Formula & Space group & System & Method & Remark & Result & experiment \\
\hline
orthorhombic barium titanate & - & - & SCAN & - & computed bandgap 2.42 eV & BaTiO3 (perovskite, P4mm): band gap = 3.3 eV (approximate) \\
Ca2PdAgP2 & P-6m2 & - & r2SCAN & - & ρ(300 K) 16.9 micro-ohm cm & - \\
LaPdGe2Sn & I4mm & - & LDA & - & volume per atom 21.0 Å³/atom & - \\
GaZr3 & Pm-3m & - & MS2 & - & N(E) within ~0.2 eV of E_F 0.711 states/eV per atom; mean magnitude of the group velocity on the Fermi surface 3.602 10⁵ m/s & - \\
Sc2SSe2 & Immm & - & LDA & doubtful: the gap is so narrow that the bands may be inverted & average electron effective mass 0.41 m_e & - \\
GaCuMg2Se4 & I-42m & - & r2SCAN & - & Voigt–Reuss–Hill shear modulus 22.45 GPa; Young's modulus E in the Hill approximation 59.61 GPa; c11 74.20 GPa; c12 48.16 GPa; c13 48.55 GPa & - \\
magnesium acetylide & P42/mnm & -0.5% biaxial strain in the (001) plane & r2SCAN & - & ε_zz (z normal to the (001) plane) 0.333 % & - \\
Al3Cu2PtZr3 & P-62m & - & LDA & - & enthalpy of formation -0.69 eV atom⁻¹ & - \\
B3As2Sb & P3m1 & -1.5% biaxial strain in the (10-10) plane & PBEsol & - & total energy per atom referenced to zero strain 7.065 meV per atom; mean biaxial stress (tension positive) -4.993 GPa & - \\
Ba4Ge3O10 & I4/mmm & - & MACE-MPA-0 (machine-learned potential) & - & Voigt–Reuss–Hill shear modulus 67.16 GPa; Young's modulus E in the Hill approximation 168.7 GPa; c11 180.1 GPa; c12 81.68 GPa; c13 80.14 GPa; c33 192.9 GPa & - \\
CuRu3Y2 & R-3m & - & PBEsol & - & volume per atom 16.9 Å³/atom & - \\
Hg3SSe2 & C2/c & - & HSE06 & - & enthalpy of formation -0.25 eV atom⁻¹ & - \\
YMg3 & Pm-3m & - & HSEsol & - & N(E) within ~0.2 eV of E_F 0.673 states/eV per atom; mean magnitude of the group velocity on the Fermi surface 5.839 10⁵ m/s & - \\
PbAuNi2 & Fm-3m & - & PET-OMAD-S (machine-learned potential) & - & volume per atom 14.9 Å³/atom & - \\
InScCs2I4Br2 & P-1 & - & LC-ωPBE & - & computed bandgap 7.45 eV & - \\
TlAu2Sb & R-3m & - & LDA & doubtful: it includes the strain energy of another functional's geometry & enthalpy of formation 0.01 eV atom⁻¹ & - \\
Ca3Cu2Ga & P4/mmm & - & PBEsol & - & N(E) within ~0.2 eV of E_F 0.651 states/eV per atom; Voigt–Reuss–Hill shear modulus 24.52 GPa; Young's modulus E in the Hill approximation 61.72 GPa; c11 66.00 GPa; c12 28.75 GPa; c13 31.59 GPa & - \\
TaHfMoC3 & Imm2 & - & MS-B86bl & - & N(E) within ~0.2 eV of E_F 0.375 states/eV per atom & - \\
GeZr2O6 & Cm & on the lattice of HfZr2O6 & r2SCAN & without LO-TO splitting & maximum zone-center phonon frequency (no LO-TO splitting) 706 cm-1 & - \\
rock-salt ZnS & Fm-3m & - & r2SCAN & - & volume per atom 16.2 Å³/atom & ZnS (10-layer polytype, P63mc): volume = 19.76 Å³/atom (diffraction) \\
CsRb4I5 & Immm & - & r2SCAN+D3(BJ)-ATM & - & volume per atom 51.1 Å³/atom & - \\
ordered Cs0.5K0.5HS & Pm & - & r2SCAN+SOC & - & mixing enthalpy with respect to R3m KHS and R3m CsHS 26.73 meV per atom & - \\
KAgCaSeS & P-1 & - & PBEsol & - & static k value 9.5 & - \\
AgPt & P63/mmc & - & r2SCAN & - & crystal density 15.69 g/cc; average nearest-neighbor distance 2.792 Å; lattice constant a 2.792 Å; c-axis lattice parameter 9.498 Å; mean bond length between the Ag site and its 12 nearest neighbours 2.831 Å & - \\